compound	symmetry	experimental value	functional	remark	volume [Å³ per atom]
monoclinic Ag4ZnIn2	C2/m	-	DFT (r2SCAN)	-	19.3
monoclinic Lu2NbVO8	C2	-	CHGNet 0.3.0+D3(BJ) (machine-learned potential)	-	11.7
monoclinic MnFe2Ni3	C2/m	-	MEAM (force field)	-	11.5
monoclinic rubidium hexaiodostannate(IV) (Rb2SnI6)	P21/c	Rb2SnI6 (Fm-3m): volume 43.36 Å³/atom (diffraction)	PBEsol+D3(BJ)	doubtful: it relaxed to a cell whose proportions differ from the given one's by over 8%	38.0
trigonal BeCdZnTe3	P3m1	-	DFT (PBEsol)	-	27.9
orthorhombic Sc3RuGa2Al2Zn	Amm2	-	r2SCAN+SOC	-	17.5
Co3ZnGa2	P4/mmm	-	r2SCAN+rVV10	-	11.3
monoclinic zirconium disilicide (ZrSi2)	P21/m	ZrSi2 (Cmcm): volume 16.71 Å³/atom (diffraction)	hybrid DFT (HSE06)	-	16.5
tetragonal Ta5W4Co	P4/mmm	-	DFT (r2SCAN)	-	16.3
orthorhombic CaPdAuAl2	Fmm2	-	DFT (PBEsol)	-	19.3
cubic Zr3TaN	Pm-3m	-	r2SCAN+SOC	-	18.1
K2Ag2GeSe4	Fddd	-	DFT (PBEsol)	-	26.7
trigonal PdNiAuIn2	P3m1	-	MACE-MPA-0 (machine-learned potential)	-	18.6
Lu2PbCl2	R-3m	-	r2SCAN+D3(BJ)	-	27.2
orthorhombic Cs2PdBi2	Cmcm	-	r2SCAN+D3(BJ)	-	40.3
La3Pd2NiSn3	P-62m	-	r2SCAN+rVV10	-	23.1
cubic UNiPt4	F-43m	-	MACE-MPA-0 (machine-learned potential)	-	17.3
monoclinic ordered W0.4Mo0.6S0.4Se1.6	Cm	-	rVV10	-	20.8
SrPbCuO3	C2/c	-	MACE-MPA-0 (machine-learned potential)	-	15.3
monoclinic Cu2SbPS6	Cm	-	MACE-MPA-0 (machine-learned potential)	-	24.6
hexagonal SrHOBr	P63mc	-	r2SCAN+D3(BJ)	-	19.8
monoclinic magnesium ditantalate (MgTa2O6)	C2/m	MgTa2O6 (P42/mnm): volume 11.38 Å³/atom (diffraction)	DFT (r2SCAN)	-	12.4
CsNaZnS2	C2/c	-	DFT (r2SCAN)	-	26.2
tetragonal Na4SnSe4	P-421c	-	PET-MAD-S 1.6 (machine-learned potential)	-	27.0